DFT results

Cs3(O2)2 (space group Fdd2) was studied in r2SCAN+rVV10, where its V/N equals 23 Å^3/atom.

Within PBEsol ΔSCF, scaled to measurement, strontium thioaluminate (space group #66) is found to have a predicted lowest Ce³⁺ 4f → 5d excitation energy of 3.28 eV.

scandium iridium antimonide (ScIrSb) (space group #216) was studied in r2SCAN, where its D_calc equals 9.49 g/cm3, its energy relative to competing phases equals -81 meV/atom, its cohesive energy equals 5.52 eV per atom and its DOS at the Fermi level equals 0.82 per eV per atom.

quadruple perovskite calcium copper ruthenate was studied in PBEsol, where its ΔEf equals -1.1 eV per atom.

The (321) surface plane of Ba2AuBi intermetallic (space group #225) was studied in r2SCAN, where its surface formation energy equals 0.5 J/m2.

KTaWO6 (space group R3m) was studied in r2SCAN, where its ion-clamped dielectric constant (r²SCAN) equals 5.12.

Within r2SCAN, the (0001) surface plane of YFe3 intermetallic (space group #194) is found to have a work function Φ of 2.8 eV.

The (0001) surface plane of Ba2CuZn intermetallic (space group #194) was studied in RPBE, where its RPBE adsorption energy of N equals -0.30 eV.

Ruddlesden-Popper ZrBa2O4 (space group #139) was studied in PBEsol, where its shear modulus equals 59 GPa and its tensile modulus equals 152 GPa.

The (113) surface plane of TaMnPt6 intermetallic (space group #123) was studied in r2SCAN, where its work function Φ equals 5.0 eV.

Mg3Rh2Hg (space group C2/m) was studied in r2SCAN, where its V/N equals 16 Å^3/atom.

lithium copper gallium telluride (LiCuGa2Te4) (space group #82) was studied in r2SCAN+rVV10, where its shear modulus equals 21 GPa and its tensile modulus equals 53 GPa.